Fe3Al2Si3O12 in Ia-3d / MS2 / atomic volume: 9.5 A^3/atom [experimental value: volume 9.57 Å³/atom (293 K, diffraction)]
FeB-type thorium monosilicide / r2SCAN / atomic volume: 24.4 A^3/atom [experimental value: volume 24.08 Å³/atom (diffraction)]
vanadium(III) chloride (VCl$_3$) in R-3 / r²SCAN+U+rVV10 / atomic volume: 23.1 A^3/atom [experimental value: volume 22.62 Å³/atom (diffraction)]
dinickel phosphide (Ni$_2$P) in P-62m / MS2 / atomic volume: 10.8 A^3/atom [experimental value: volume 11.17 Å³/atom (diffraction)]
Laves phase Bi$_2$Cs / BLYP / atomic volume: 43.5 A^3/atom
In$_3$La in Pm-3m / MS2 / atomic volume: 26.3 A^3/atom
tetragonal FeTe in P4/nmm / BEEF-vdW / atomic volume: 24.6 A^3/atom [experimental value: FeTe (P63/mmc): volume 17.67 Å³/atom (diffraction)]
La$_5$Ge$_3$ in P6$_3$/mcm / revTPSS / atomic volume: 29.7 A^3/atom
lithium tetrahydroborate (LiBH$_4$) in Pnma / PET-OMATPES (a learned potential that was trained on r²SCAN), at its own relaxed structure and not DFT's / atomic volume: 8.4 A^3/atom
SnTl$_2$S$_3$ in C2/m / optB88-vdW / atomic volume: 28.0 A^3/atom [experimental value: volume 27.15 Å³/atom (diffraction)]
platinum diarsenide (PtAs$_2$) in Pa-3 / r²SCAN+D4 / atomic volume: 17.9 A^3/atom [experimental value: volume 17.70 Å³/atom (diffraction)]
disodium octaborate (Na$_2$B$_8$O$_{13}$) in P2$_1$/c / SCAN / atomic volume: 10.3 A^3/atom [experimental value: volume 10.47 Å³/atom (diffraction)]
PdK$_2$Se$_{10}$ in Pbam / LDA / atomic volume: 26.3 A^3/atom
Nd$_{10}$OSe$_{14}$ in I4$_1$/acd / revPBE+D3 / atomic volume: 24.7 A^3/atom [experimental value: volume 25.10 Å³/atom (293 K, diffraction)]
chromium germanium carbide MAX phase in P6$_3$/mmc / optB88-vdW / atomic volume: 11.3 A^3/atom
B2 TiNi in Pm-3m / BEEF-vdW / atomic volume: 13.8 A^3/atom [experimental value: TiNi (P21/m): volume 13.64 Å³/atom (diffraction)]
CaC2-type lutetium dicarbide / optB88-vdW / atomic volume: 12.8 A^3/atom
PtTe in R-3m / revTPSS / atomic volume: 22.8 A^3/atom [experimental value: volume 22.65 Å³/atom (diffraction)]
monoclinic perovskite bismuth manganite in C2/c / AM05 / atomic volume: 12.0 A^3/atom
diopside (CaMgSi2O6) in C2/c / vdW-DF2 / atomic volume: 11.6 A^3/atom [experimental value: volume 10.98 Å³/atom (diffraction)]
beta-uranium(VI) oxide / LAK / atomic volume: 15.8 A^3/atom [experimental value: UO3 (Pm-3m): volume 18.06 Å³/atom (diffraction)]
ScAlO3 perovskite in Pnma / HSE06 / atomic volume: 9.2 A^3/atom [experimental value: volume 9.30 Å³/atom (293 K, diffraction)]
GaTi$_2$N MAX phase / HSEsol / atomic volume: 12.5 A^3/atom
stannite-type CCoTS / PBE+D3 (remark: D3 may have made this false) / atomic volume: 18.9 A^3/atom [experimental value: volume 19.63 Å³/atom (diffraction)]